Calculated properties

In experiments on unstrained NiSi2 (Fm-3m), the volume is 13.17 Å³/atom (diffraction). At the PBEsol level, cubic nickel disilicide [Fm3̄m, cubic] (+2.4% [001] uniaxial strain) shows a volume of 13 Å³/atom.
At the AM05 level, monoclinic In₂Ni₃Sn₂ [C2/m, monoclinic] shows a computed band gap of 0.0 eV.
At the PBE0@PBE level, an ultrathin sheet of GeSb₂SeTe₃ (uniaxially strained in-plane by +3.6%, normal to a shortest lattice vector, remaining dimensions unchanged) shows a computed band gap of 1.3 eV.
According to PBEsol, tetragonal PtNi₆Al [P4/mmm, tetragonal] has a formation energy of -0.2 eV/atom.
At the MACE-MPA-0 (machine-learned potential) level, tetragonal Sr₂GaSbO₆ [P4/mbm, tetragonal] shows a highest zone-centre vibration of the computed cell of 759.7 cm⁻¹ and an energy relative to the I4/m order of 21.15 meV/atom.
According to MACE-MPA-0 (machine-learned potential), B3N2As [P63/mmc] (remark: doubtful: it includes the strain energy of another functional's geometry) has a formation energy of 0.4 eV/atom.
At the PET-OMAD-S (machine-learned potential) level, monoclinic Hf₅Zr₃N₈ [Cm, monoclinic] (-3% [010] uniaxial strain) shows a volume of 11 Å³/atom.
According to PBE0@PBE, PbSnSSe [Amm2] (at 4 GPa) has a computed band gap of 1.4 eV.